Simulation summary

WC run on SnAu4La (space group F-43m, No. 216) finished: DOS near EF (about ±0.2 eV) = 0.377 states/eV per atom
r2SCANh run on Ga2AuAgSe4 (space group I-4, No. 82), +0.75% uniaxial strain along [100] finished: calculated band gap = 0.76 eV
OFR2 run on MoLi2F6 (space group P312, No. 149), -1% biaxial strain in the (0001) plane finished: highest spin moment of any atom = 1.665 μB, strain energy per atom = -5.792 meV/atom, mean in-plane stress (negative in compression) = -0.647 GPa
r2SCAN run on FeSbO4 (space group I4_1md, No. 109), no spin finished: cell volume per atom = 10.3 Å³ per atom
DD-r2SCANH run on NbCrBa2O6 (space group Fm-3m, No. 225) (remark: not the ground state) finished: highest spin moment of any atom = 2.816 μB
r2SCAN run on LaGe3 (space group P6_3/mmc, No. 194), on the lattice of EuGe3 (remark: doubtful) finished: DOS near EF (about ±0.2 eV) = 0.318 states/eV per atom
PET-OMAD-S (machine-learned potential) run on CuSn2Te3 (space group Immm), +2.4% uniaxial strain along [100] finished: strain energy per atom = 2.398 meV/atom, uniaxial stress (tension positive) = 1.105 GPa
PET-OMat-S (machine-learned potential) run on Pb3S2Te (space group C2/m, No. 12), C2/m order finished: B0 = 46 GPa
PET-OMAD-S (machine-learned potential) run on Bi2Zn2Mg (space group P-3m1, No. 164) finished: lowest optical phonon frequency at Γ (imaginary shown as negative) = 37.73 cm⁻¹
PBEsol+D3 run on CdHgZn3Se5 (space group Imm2), +3% biaxial strain in the (001) plane finished: calculated lowest direct bandgap = 0.573 eV
PET-OMat-S (machine-learned potential) run on La2Ba2O5 (space group P2_1/c, No. 14), -0.75% biaxial strain in the (001) plane finished: strain energy per atom = 0.814 meV/atom, mean in-plane stress (negative in compression) = -0.939 GPa
PET-OMat-S (machine-learned potential) run on Cr5Mn (space group Cmmm, No. 65) (remark: without LO-TO splitting) finished: top zone-centre optical mode = 314 cm⁻¹
MACE-MPA-0 (machine-learned potential) run on Ga3Fe3Mn2 (space group Pmmm, No. 47) finished: B0 = 122 GPa
MS-PBEl run on WRu6Al5 (space group Cmmm) finished: cell volume per atom = 13.6 Å³ per atom
HSE06+D3 run on SiSe2 (space group P-3m1) finished: cell volume per atom = 21.6 Å³ per atom [measured: SiSe2 (Ibam): volume = 28.28 Å³/atom (diffraction)]
HSE06 run on Zn2PN3 (space group Cmc21), +1.2% uniaxial strain along [100] finished: cell volume per atom = 10.5 Å³ per atom
PBEsol run on Sn2AuSr (space group Cmcm, No. 63), -1% uniaxial strain along [100] finished: DOS near EF (about ±0.2 eV) = 0.345 states/eV per atom, strain energy per atom = 0.396 meV/atom, uniaxial stress (tension positive) = -0.341 GPa
HSEsol run on delta-WC, -1.5% biaxial strain in the (11-20) plane finished: cell volume per atom = 9.9 Å³ per atom [measured: unstrained WC (P-6m2): volume = 10.32 Å³/atom (diffraction)]
TASK run on NiPdGe2 (space group P2_1/m, No. 11), -3.6% uniaxial strain along [001], other dimensions held finished: DOS near EF (about ±0.2 eV) = 0.276 states/eV per atom
TASK run on B4SbAsP2 (space group Pm) finished: hole effective mass (harmonic mean over directions) = 0.290 m_0
PET-OMat-S (machine-learned potential) run on Rb2TiBrCl5 (space group I4mm), +1.5% uniaxial strain along [110] finished: strain energy per atom = 0.208 meV/atom, uniaxial stress (tension positive) = 0.145 GPa
r2SCAN run on C4H9NO2Se (space group P-1, No. 2), at 1.5 GPa finished: calculated band gap = 4.09 eV
PBEsol run on HfSn2SiO8 (space group Pmmn) finished: calculated band gap = 1.82 eV
PBEsol+DMFT run on CoInS2 (space group R-3m, No. 166) finished: calculated band gap = 0.00 eV
HSE06+D3(BJ) run on As4SeO7 (space group P-1, No. 2) finished: calculated band gap = 3.19 eV
r2SCAN run on CmO2 (space group Fm-3m), -1.5% biaxial strain in the (111) plane, other dimensions held finished: highest spin moment of any atom = 5.924 μB, strain energy per atom = 8.015 meV/atom, mean in-plane stress (negative in compression) = -6.228 GPa
r2SCAN run on RuNb8 (space group I4/mmm, No. 139), +1% uniaxial strain along [100], other dimensions held finished: average nearest-neighbor distance ⟨dNN⟩ = 2.803 Å, shortest center-to-vertex distance in the Nb coordination polyhedron = 2.789 Å, largest Nb–ligand distance in the first coordination shell = 3.337 Å
PBEsol run on TaTi2Se6 (space group C2/m) finished: DOS near EF (about ±0.2 eV) = 0.432 states/eV per atom
PBEsol run on Ru2Cr (space group C2/m, No. 12), -2.4% biaxial strain in the (001) plane finished: cell volume per atom = 12.3 Å³ per atom
r2SCAN run on KScS2 (space group P63/mmc) finished: cell volume per atom = 23.0 Å³ per atom [measured: KScS2 (R-3m): volume = 22.76 Å³/atom (292 K, diffraction)]
SevenNet-0 (machine-learned potential) run on Ni6PdPt2Fe3 (space group Pmm2, No. 25), at 10 GPa finished: cell volume per atom = 11.6 Å³ per atom
r2SCAN+D3(BJ) run on TaLuS4 (space group P2/m, No. 10) finished: B0 = 38 GPa